DFT results

- Zn3GeTe in Pmmm: DFT-PBE calculated electronic band gap 0.00 eV
- W3MoSSe7 in P3m1, (0001) biaxial strain, ε = +1%: optB88-vdW calculated electronic band gap 0.72 eV
- RhMnS4 in P2_1/c: WC calculated electronic band gap 0.00 eV
- ordered W0.75Mo0.25Si2 in Immm: DFT-PBEsol calculated electronic band gap 0.00 eV
- TlAlF4 in P4/mmm, +3% [001] uniaxial strain, lateral dimensions fixed: DFT-r2SCAN calculated electronic band gap 4.68 eV
- ZrSiC2 in P63mc, +1.5% biaxial strain in the (0001) plane, other dimensions held: DFT-PBE calculated electronic band gap 0.93 eV
- PbSiF6 in R-3, biaxially strained by +1% in the (10-10) plane, cell otherwise fixed: HSE06@PBE calculated electronic band gap 7.34 eV
- InNO4 in P3_221: DFT (LDA) calculated electronic band gap 1.36 eV
- ReSSe in P6_3mc, under 4 GPa pressure: DFT-PBEsol calculated electronic band gap 0.00 eV; vs expt.: ReSSe (alloy, P-1) at ambient pressure: optical gap 1.39 eV (exciton peak in optical absorption)
- Mg2ZnO3 in P-6m2, -1% biaxial strain in the (0001) plane: HSE06@PBE calculated electronic band gap 3.80 eV
- Hf2ZrO6 in Immm, under 6 GPa pressure: HSE06@PBE calculated electronic band gap 5.56 eV
- ordered Nb0.75Ta0.25O2 in C222: revPBE calculated electronic band gap 0.00 eV
- Al6P5As in P3m1, (0001) biaxial strain, ε = -1%: DFT (LDA) calculated electronic band gap 1.08 eV
- Ba2ZrSnO6 in P4/mmm, -0.5% uniaxial strain along [100]: HSE06@PBE calculated electronic band gap 3.96 eV; vs expt.: unstrained BaZr0.5Sn0.5O3 (alloy, Pm-3m): band gap 4.2 eV (UV-vis diffuse reflectance at room temperature)
- Cd2PCl, atomically thin sheet: MS2 calculated electronic band gap 0.22 eV
- PbO in Pmn2_1: rVV10 calculated electronic band gap 1.64 eV; vs expt.: PbO (phase not stated): band gap 2.8 eV
- cubic BaTiO3, relaxed from Pmmm: PBE0 calculated electronic band gap 3.83 eV; vs expt.: band gap 3.41 eV (thermal gap from high-temperature equilibrium conductivity (above 600 C), conductivity minimum vs PO2)
- ordered In0.5Ga1.5O3 in R3, (0001) biaxial strain, ε = -2%: DFT-PBEsol calculated electronic band gap 2.31 eV; vs expt.: In0.5Ga1.5O3 (alloy): band gap 4.55 eV (film)
- CuCo2Ge2 in Pmma, (100) biaxial strain, ε = +0.8%: DFT-PBE calculated electronic band gap 0.00 eV
- YTaO4 in P-4m2: GW (G0W0@PBE) calculated electronic band gap 3.83 eV; vs expt.: YTaO4 (phase not stated): optical gap 5.0 eV (luminescence excitation spectrum)
- ScIn3O6 in R3: PBEsol0 calculated electronic band gap 4.34 eV
- SrPbTi2O6 in Imm2: r2SCANh calculated electronic band gap 3.23 eV; vs expt.: Pb0.5Sr0.5TiO3 (alloy): optical gap 3.55 eV (film)
- ordered CdS0.8Se0.2 in R3m: PBE0+D3(BJ) calculated electronic band gap 2.26 eV
- Au3Cu3Sn5Sb in P3m1: DFT (LDA) calculated electronic band gap 0.00 eV
- 4H-ZnS in P63mc, started as P63mc (form 2): rSCAN calculated electronic band gap 2.74 eV; vs expt.: band gap 3.85 eV (4H)
- In2GaAlO6 in P-6m2, biaxially strained by +1% in the (0001) plane, cell otherwise fixed: GW (G0W0@PBE) calculated electronic band gap 3.22 eV
- Sr2HfSnO6 in C2/m, (001) biaxial strain, ε = -1%: HSE06@PBE calculated electronic band gap 5.73 eV
- B20 RuGe in P2_13, (001) biaxial strain, ε = +3%: optB88-vdW calculated electronic band gap 0.00 eV; vs expt.: unstrained RuGe (B20 cubic, P213): band gap 0.15 eV (ceramic, electrical resistivity)
- Ba2HgB2O6 in R-3m, at 5 GPa: PBE0@PBE calculated electronic band gap 4.13 eV
- Sn2CSi5 in Cmm2, -3% [100] uniaxial strain, lateral dimensions fixed: PBE0 calculated electronic band gap 0.00 eV
- SiSn in F-43m: DFT-HSE06 calculated electronic band gap 1.08 eV
- PbWS2Te2 in P3m1: DFT-PBE calculated electronic band gap 0.00 eV